Computed values

MVS predicts that LiRbO [F-43m] has an optical absorption threshold at 10 per micron of 3.629 eV, a spectral reflectance at 589 nm of 9.205 %, a refractive index n (λ = 589 nm) of 1.871, an extinction coefficient k at 589 nm of 0.000, a refractive index n (λ = 193 nm) of 1.756 and an extinction coefficient k at 193 nm of 0.374.
HISS gives WPtBaO6 [P312] a calculated electronic band gap of 4.07 eV.
DFT (LDA) predicts that WHf2SSe5 [P3m1] has a calculated electronic band gap of 0.00 eV.
RPA@r2SCAN predicts that NbTiB2 [Pm] has a ΔH_mix relative to NbB (Cmcm) and TiB (Cmcm) of -6.349 meV per atom.
DFT (r2SCAN) gives CrB-type AlHf a dimensionless electron–phonon coupling λel-ph of 0.424 and an electron MFP at 300 K of 5.717 nm.
DFT (PBEsol) predicts that ZrAuAl [F-43m] has a formation enthalpy of -0.59 eV per atom.
PET-OMAD-S (machine-learned potential) gives cubic boron arsenide (at p = 6 GPa) a cell volume per atom of 13.1 Å^3/atom. Experimentally, BAs (F-43m) at ambient pressure has a volume of 13.63 Å³/atom (diffraction).
PET-MAD-S 1.6 (machine-learned potential) predicts that Fr6Se2IBr [P-6m2] (ε_biax = -2% in the (0001) plane) has a cell volume per atom of 57.4 Å^3/atom.
PBE0-1/3 gives Lu2Si2O7 [C2/m] (at 8 GPa) a calculated electronic band gap of 8.27 eV. Measurements on Lu2Si2O7 (C2/m) at ambient pressure find an optical gap of 7.15 eV (10 K, exciton peak in synchrotron VUV luminescence excitation).
optB88-vdW gives YRuZn2 [I4/mmm] a DOS within ~0.2 eV of EF of 0.369 states/eV per atom and a Fermi velocity averaged over the Fermi surface of 6.152 10⁵ m/s.
r2SCAN+D3(BJ) gives CaBi2ZrO6 [R3] (at 1.5 GPa) a lowest optical phonon frequency at Γ (imaginary shown as negative) of 76.89 cm⁻¹, an average electronic part of the relative permittivity of 5.244, a polarization-averaged long-wavelength refractive index of 2.290 and a signed birefringence (nε − nω) of -0.074.
DFT (r2SCAN) gives wurtzite gallium nitride (+2.4% [11-20] uniaxial strain) a total energy per atom referenced to zero strain of 5.755 meV per atom and a uniaxial normal stress (compression negative) of 6.827 GPa.
GFN1-xTB (tight binding) predicts that zinc-blende GaAs [F-43m] (+3.6% uniaxial strain along [111], other dimensions held) has a lowest optical phonon frequency at Γ (imaginary shown as negative) of 188.9 cm⁻¹.
hybrid DFT (HSE06) gives SnPt2Au [P4/mmm] an elastic constant C13 of 164.6 GPa, an elastic constant C33 of 243.6 GPa, an elastic constant C44 of 23.37 GPa, a Hill-averaged Poisson ratio of 0.422, an isotropic aggregate VP of 3.645 km/s and a transverse acoustic velocity vT in polycrystalline form of 1.336 km/s.
hybrid DFT (HSE06) predicts that AgCa2GaSe4 [I-42m] has a calculated electronic band gap of 2.30 eV.
HISS predicts that SrAgO2 [P4/mmm] has a B0 of 110 GPa.